Formula  Space group  Case  Theory  Remark  Result  experiment
chalcopyrite ZnSiP2  I-42d  -  r²SCAN0  -  static permittivity 10.1  static permittivity 11.52 (average over crystal directions)
potassium chloride (KCl)  -  -  r²SCAN0  without LO-TO splitting  top optical phonon 144 cm-1  highest zone-centre phonon 145.4 cm⁻¹
alpha-tellurium dioxide  -  -  DFT (LDA)  -  volume 13.8 Å³/atom  volume 14.70 Å³/atom (diffraction)
lithium trihydrogen selenite (Li(H2SeO3)(HSeO3))  Pc  -  DFT-PBE  -  energy of formation -1.05 eV/atom  formation enthalpy -1371.7 kJ/mol (single crystal, 298.15 K, solution calorimetry)
RhGa3  P42/mnm  -  MS2  -  lattice constant a 6.461 Å; lattice constant c 6.557 Å  a = 6.481, c = 6.527 Å (powder XRD)
delafossite silver indium oxide  R-3m  single point on the r2SCAN geometry  G₀W₀@PBE  -  calculated band gap 1.55 eV  band gap 1.9 eV (α, delafossite)
CsCl-type cesium iodide  -  -  optB86b-vdW  -  bulk modulus 14 GPa  bulk modulus 11.89 GPa (CsCl structure, ultrasonic)
crednerite (CuMnO2)  -  -  r²SCAN+U, Reuss's bound at 300 K  -  bulk modulus 105 GPa  bulk modulus 116 GPa (monoclinic distorted delafossite, powder, synchrotron XRD in diamond anvil cell)
B1 potassium fluoride  -  -  HSEsol  -  isotropic shear modulus 18.9 GPa; isotropic Young's modulus 48.1 GPa; isotropic Poisson's ratio 0.271; elastic constant C11 74.1 GPa; elastic constant C12 15.5 GPa; elastic constant C13 15.5 GPa  shear modulus 16 GPa, Young's modulus 41 GPa, Poisson's ratio 0.274 (298 K), C11 64.9 GPa (single crystal, 300 K), C12 15 GPa (cubic, single crystal, 298 K)
neodymium hexaboride (NdB6)  Pm-3m  -  DFT (LDA)  -  bulk modulus 190 GPa  bulk modulus 205 GPa (200 K, from elastic constants)
tetragonal calcium tungsten oxide  -  -  hybrid DFT (HSE06)  -  electronic permittivity 3.39  electronic permittivity 3.4 (in the basal plane)
orpiment (diarsenic trisulfide)  -  -  HSE06+D3  -  energy of formation -0.15 eV/atom  formation enthalpy -96.2 kJ/mol (orpiment, 298.15 K)